Calculated properties

Task: estimate the DFT (r2SCAN) result for PdCu2Sn (space group P-6m2).
Answer: ρ 8.709 g cm⁻³, average distance from each atom to its closest neighbor 2.496 Å, length of lattice vector a 4.000 Å, unit-cell parameter c 4.848 Å and average of the 6 shortest interatomic distances from the Pd site 2.599 Å

Task: estimate the DFT (PBEsol) result for ZrWHfC3 (space group P3m1).
Answer: ρ 11.69 g cm⁻³, average distance from each atom to its closest neighbor 2.243 Å, length of lattice vector a 3.202 Å, unit-cell parameter c 7.833 Å and average of the 6 shortest interatomic distances from the Hf site 2.282 Å

Task: estimate the DFT (PBE) result for Li3Ti2SbO6 (space group C2/m).
Answer: ρ 4.294 g cm⁻³, average distance from each atom to its closest neighbor 2.062 Å, length of lattice vector a 5.322 Å, cell parameter along the b axis 9.622 Å, unit-cell parameter c 5.269 Å and lattice angle β of the conventional cell 106.6 °

Q: What does DFT (PBE) give for TiN2S6 (space group Fdd2)?
A: The ρ is 1.561 g cm⁻³, the average distance from each atom to its closest neighbor is 1.776 Å, the length of lattice vector a is 9.568 Å, the cell parameter along the b axis is 13.80 Å, the unit-cell parameter c is 17.29 Å and the average of the 4 shortest interatomic distances from the N site is 2.020 Å.

Task: estimate the DFT (r2SCAN) result for CSi7 (space group Amm2).
Answer: ρ 2.486 g cm⁻³, average distance from each atom to its closest neighbor 2.143 Å, length of lattice vector a 3.645 Å, cell parameter along the b axis 7.356 Å, unit-cell parameter c 10.39 Å and average of the 4 shortest interatomic distances from the C site 2.064 Å

Q: What does DFT (PBE) give for TiC (space group P63/mmc)?
A: The ρ is 4.096 g cm⁻³, the average distance from each atom to its closest neighbor is 2.087 Å, the length of lattice vector a is 3.615 Å, the unit-cell parameter c is 4.290 Å and the average of the 4 shortest interatomic distances from the Ti site is 2.102 Å.
In experiments on it, a = 3.06 Å (hexagonal martensite, deformation-induced martensite). In experiments on TiC (cubic, Fm-3m), the density is 4.93 g/cm³ (293 K).

Q: What does DFT (PBEsol) give for In3AlP4 (space group P-4m2)?
A: The ρ is 4.279 g cm⁻³, the average distance from each atom to its closest neighbor is 2.482 Å, the length of lattice vector a is 4.083 Å, the unit-cell parameter c is 11.53 Å and the average of the 4 shortest interatomic distances from the In site is 2.534 Å.

Q: What does PBE+D3(BJ) give for Al6Se5S (space group Cm)?
A: The ρ is 3.387 g cm⁻³, the average distance from each atom to its closest neighbor is 2.419 Å, the length of lattice vector a is 16.35 Å, the cell parameter along the b axis is 3.706 Å, the unit-cell parameter c is 11.78 Å and the lattice angle β of the conventional cell is 126.0 °.

Q: What does DFT (r2SCAN) give for In2AsSb (space group Pmm2)?
A: The ρ is 5.568 g cm⁻³, the average distance from each atom to its closest neighbor is 2.723 Å, the length of lattice vector a is 4.485 Å, the cell parameter along the b axis is 4.485 Å, the unit-cell parameter c is 18.96 Å and the average of the 4 shortest interatomic distances from the In site is 2.745 Å.

Task: estimate the DFT (PBEsol) result for lonsdaleite (C) (space group P63/mmc).
Answer: ρ 3.546 g cm⁻³, average distance from each atom to its closest neighbor 1.534 Å, length of lattice vector a 2.499 Å, unit-cell parameter c 4.161 Å and average of the 4 shortest interatomic distances from the C site 1.540 Å
As measured, it has a = 2.49, c = 4.144 Å (diffraction). As measured, C (phase not stated) has a density of 3.52 g/cm³ (denser of two forms listed).

Task: estimate the DFT (PBE) result for InAlBN3 (space group P3m1).
Answer: ρ 4.997 g cm⁻³, average distance from each atom to its closest neighbor 1.775 Å, length of lattice vector a 3.109 Å, unit-cell parameter c 15.46 Å and average of the 4 shortest interatomic distances from the In site 2.095 Å

Task: estimate the DFT (PBE) result for InGaSb2 (space group Ima2).
Answer: ρ 5.340 g cm⁻³, average distance from each atom to its closest neighbor 2.744 Å, length of lattice vector a 9.098 Å, cell parameter along the b axis 9.108 Å and unit-cell parameter c 12.85 Å